DFT results

IrPtGe (F-43m) was studied in optB86b-vdW, where its electronic DOS in a window of about ±0.2 eV centered on the Fermi energy equals 0.330 states/eV per atom and its Fermi velocity averaged over the Fermi surface equals 9.439 10⁵ m/s.
Co2PtPdSi2 (P4mm) (+2.25% uniaxial strain along [110], other dimensions held) was studied in PET-OMat-S (machine-learned potential), where its energy relative to the unstrained structure equals 5.384 meV/atom and its uniaxial stress σ (positive in tension) equals 5.795 GPa.
cubic W₃V intermetallic (Fm-3m) was studied in r²SCAN, where its electronic DOS in a window of about ±0.4 eV centered on the Fermi energy equals 0.425 states/eV per atom and its maximum phonon frequency at Γ (simulation cell) equals 290.9 cm^-1.
Within PET-OMat-S (machine-learned potential), trigonal Pt₂Zr₄CN (P-3m1) is found to have a bulk modulus of 167 GPa.
Within r2SCAN+D3(BJ), Ti2Sn3S10 (P-3m1) (on the lattice of Hf2Sn3S10) is found to have a mean nearest-neighbor separation of 2.532 Å and an average nearest-neighbor distance at the 6-coordinate Ti site of 2.478 Å.
rhombohedral LaAuGe₂ (lanthanum gold germanide) (R-3m) was studied in PET-OMat-S (machine-learned potential) (remark: without LO-TO splitting), where its highest-frequency Γ mode without LO–TO splitting equals 176 cm^-1.
Within rMGGAC, monoclinic hafnium trisulphide (P2₁/m) is found to have a calculated energy gap of 1.65 eV. When it is measured, the band gap is 2.45 eV (monoclinic P2_1/m, single crystal, UV-VIS absorption).
monoclinic TaSnSbO₆ (C2) was studied in r²SCAN, where its static dielectric constant κ equals 22.5.
Within GGA-PBEsol, KTaO3 (Amm2) is found to have a static dielectric constant κ of 512.0. Experimentally, KTaO3 (cubic, Pm-3m) has a static permittivity of 243.
tetragonal AlIn₂BSb₄ (P-42m) was studied in GGA-PBEsol, where its bulk modulus equals 55 GPa.
Within HSE12s, orthorhombic ordered Mg₀.₆Zn₀.₄Se₀.₄Te₀.₆ (Imm2) is found to have a calculated direct gap Eg,dir of 2.658 eV.
Within DD-PBE0, rhombohedral potassium niobium oxide (+0.8% biaxial strain parallel to (11-20)) is found to have a calculated direct gap Eg,dir of 4.883 eV.
Within r²SCAN, hexagonal YNbN₂ (yttrium niobium nitride) (P6₃/mmc) (+4.5% biaxial strain parallel to (0001)) is found to have a volume of 13.0 Å³/atom.
Within r²SCAN, ilmenite-type ZnTiO3 (R-3) (+0.75% uniaxial strain along [0001]) (remark: without LO-TO splitting) is found to have a highest-frequency Γ mode without LO–TO splitting of 704 cm^-1.
Within HISS, hexagonal ScHfN₂ (scandium hafnium nitride) (P6₃/mmc) is found to have an electronic DOS in a window of about ±0.2 eV centered on the Fermi energy of 0.210 states/eV per atom.
Within BEEF-vdW, NiAl3 (Pmmm) is found to have an electronic DOS in a window of about ±0.2 eV centered on the Fermi energy of 0.433 states/eV per atom.
orthorhombic Zn₂Al intermetallic (Cmmm) was studied in r2SCAN+D3(BJ)-ATM, where its electronic DOS in a window of about ±0.2 eV centered on the Fermi energy equals 0.270 states/eV per atom.
orthorhombic ordered Ba₂Sb₀.₅P₀.₅ (Cmcm) was studied in rev-vdW-DF2, where its volume equals 40.4 Å³/atom.
Within r2SCAN+D3(BJ), tetragonal BeMg₃O₄ (beryllium magnesium oxide) (I-42m) is found to have a volume of 10.3 Å³/atom.
Within GGA-PBEsol, tetragonal ordered Ti₀.₅Zr₀.₅Zn (P4/mmm) is found to have a formation enthalpy of -0.26 eV per atom.
Within LDA (VWN), delta′-niobium mononitride (P6₃/mmc) is found to have an electronic DOS in a window of about ±0.2 eV centered on the Fermi energy of 0.211 states/eV per atom and a Fermi velocity averaged over the Fermi surface of 4.440 10⁵ m/s.
Within GGA-PBEsol, In7AlAs8 (F-43m) (remark: without LO-TO splitting) is found to have a highest-frequency Γ mode without LO–TO splitting of 313 cm^-1.
SrMg4Sc (F-43m) (+2.4% uniaxial strain along [110], other dimensions held) was studied in r²SCAN, where its softest optical mode frequency at q = 0 (negative if unstable) equals 109.2 cm^-1.
Within r²SCAN, trigonal Be₃Mg₃Se₄Te₂ (P3m1) is found to have a formation enthalpy of -0.93 eV per atom.